Computed values

Within LDA, a two-dimensional structure of MgMnZn2Cl8 is found to have a largest spin moment on one atom of 4.389 μB and an energy of mixing from MnZnCl4 and MgZnCl4 as such sheets of -0.663 meV/atom.
Within PBE, Pb5S4Se(11-20) surface (R-3m, No. 166) (4.3 Å film) is found to have an electron affinity of 3.07 eV.
Within PBE, HfZrO4(001) surface (P21, No. 4) (5.3 Å film) is found to have an ionization energy of 4.63 eV.
HfCu(110) surface (Pm-3m, No. 221) (9.0 Å film) was studied in PBE, where its work function equals 3.88 eV.
Within LDA, a two-dimensional structure of HfZrSnSe6 (Cm, No. 8) (2 layers) is found to have a computed smallest direct gap of 0.725 eV.
A V_Si^0 center in PbSiGe2 (P3m1, No. 156) (36-atom cell, from the pure elements) was studied in PBEsol, where its formation energy equals -0.17 eV.
L10 FeNi (P4/mmm) was studied in vdW-DF-cx (remark: doubtful: the cell and its end members may not have kept one structure), where its energy of mixing from Fe and Ni in the Fm-3m structure equals -89.47 meV/atom.
Within PBE, InGaP2 (Pmc21, No. 26) is found to have a formation energy of -0.30 eV/atom.
Within PBEsol, ScInGa2O6 (R3, No. 146) is found to have a shear modulus (Hill average) of 75.74 GPa, a Young's modulus (Hill average) of 199.5 GPa, a highest zone-centre vibration of the computed cell of 635.6 cm⁻¹, an energy of mixing from ScGaO3 and InGaO3 in the R3c structure of 4.497 meV/atom, a Poisson's ratio (Hill average) of 0.317 and a longitudinal speed of sound in a polycrystal of 6.824 km/s.
Within HSE06@PBE, the (100) surface of Ta2O5 (Pmmn) (9.7 Å film) is found to have an ionization energy of 7.36 eV.
Within PBEsol, the (11-20) surface of CuPt-ordered InGaSb2 (R3m) (6.7 Å film) is found to have a surface energy of 0.50 J/m2.
The (0001) surface of δ-Al3Ni2 (P-3m1) (19.6 Å film) was studied in PBE, where its density of states within about 0.2 eV of the Fermi level equals 0.266 states/eV per atom.
TiSnO4 (P21/c) was studied in HSE03 (remark: doubtful: it includes the strain energy of another functional's geometry), where its energy of mixing from SnO2 and TiO2 in the Pa-3 structure equals 6.490 meV/atom.
Ni3Al4(001) surface (C2/m, No. 12) (9.1 Å film) was studied in BLYP, where its computed band gap equals 0.00 eV.
Within PBE, α-ThSi2-type LaSi2(100) surface (4.3 Å film) (remark: doubtful: it includes the strain energy of another functional's geometry) is found to have a surface energy of 1.04 J/m2.
LaYSc2O6 (Cm) was studied in PBEsol, where its volume equals 13.0 Å³/atom.
MgYGa(10-10) surface (P-62m, No. 189) (12.3 Å film) was studied in r2SCAN (remark: doubtful: it includes the strain energy of another functional's geometry), where its surface energy equals 1.44 J/m2.
Within LDA, a thin (001)-oriented layer of NiSi (about 11 Å thick, with Al for the outermost Si) is found to have a density of states within about 0.2 eV of the Fermi level of 0.340 states/eV per atom.
Within r2SCAN, the (111) surface of pyrite-type PtSb2 (Pa-3) (7.5 Å film) (remark: doubtful: the cell's symmetry or starting geometry may have kept it from a lower structure) is found to have a density of states within about 0.4 eV of the Fermi level of 0.612 states/eV per atom.
Within LDA, an Au_Mg center (next to 1 S and 3 Se) in Mg2Cd4S5Se (P3m1, No. 156) (1 in 6) (remark: doubtful: it includes the strain energy of another functional's geometry) is found to have a substitution energy of 4.23 eV.
MgZnTe2(110) surface (Pmc21, No. 26) (11.6 Å film) was studied in PBE, where its computed smallest direct gap equals 1.956 eV.
The (11-20) surface of TiCuAl (P3m1) (6.9 Å film) was studied in r2SCAN (remark: doubtful: it includes the strain energy of another functional's geometry), where its surface energy equals 1.51 J/m2.
As substituting for Si (next to 2 Si and 8 Ta) in Ta3WSi2 (C2) (8.33% As) was studied in PBE, where its lattice constant a equals 7.971 Å, its lattice constant b equals 6.124 Å, its lattice constant c equals 7.959 Å, its mean distance from the doped site to its 10 nearest neighbours equals 2.649 Å and its change in volume per atom equals 0.369 %.
Within r2SCAN, GaSe(10-10) surface (P63/mmc, No. 194) (16.3 Å film) is found to have a density of states within about 0.2 eV of the Fermi level of 0.275 states/eV per atom.
A B_C center (site 1 of 4) in GeSi4C4Sn (Cm, No. 8) (1 in 12) was studied in GFN1-xTB (tight binding), where its density of states within about 0.4 eV of the Fermi level equals 0.061 states/eV per atom.
The (10-10) surface of C14 ZrMn2 (P63/mmc) (12.6 Å film) was studied in PET-OMat-S (machine-learned potential), where its surface energy equals 2.11 J/m2.
Within PBE, VWC (Pmn21, No. 31) is found to have a formation energy of -0.36 eV/atom.
Within revPBE, a thin (010)-oriented layer of ZrSi (about 10 Å thick) is found to have a work function of 3.40 eV.
Within PBE, the (11-20) surface of In2PSb (P3m1) (4.4 Å film) is found to have an electron affinity of 3.43 eV.
Within HSE06, CsCl-type CsI(110) surface (12.7 Å film) is found to have an electron affinity of 1.21 eV. In the lab, CsI (Pm-3m) shows an electron affinity of 0.1 eV.
Within PBE, TiPdGe (P-62m, No. 189) is found to have a volume of 15.9 Å³/atom. Measurements on it find a volume of 15.52 Å³/atom (293 K, diffraction).
Mo2N(10-11) surface (R-3m, No. 166) (12.2 Å film) was studied in PET-OMat-S (machine-learned potential), where its surface energy equals 2.10 J/m2.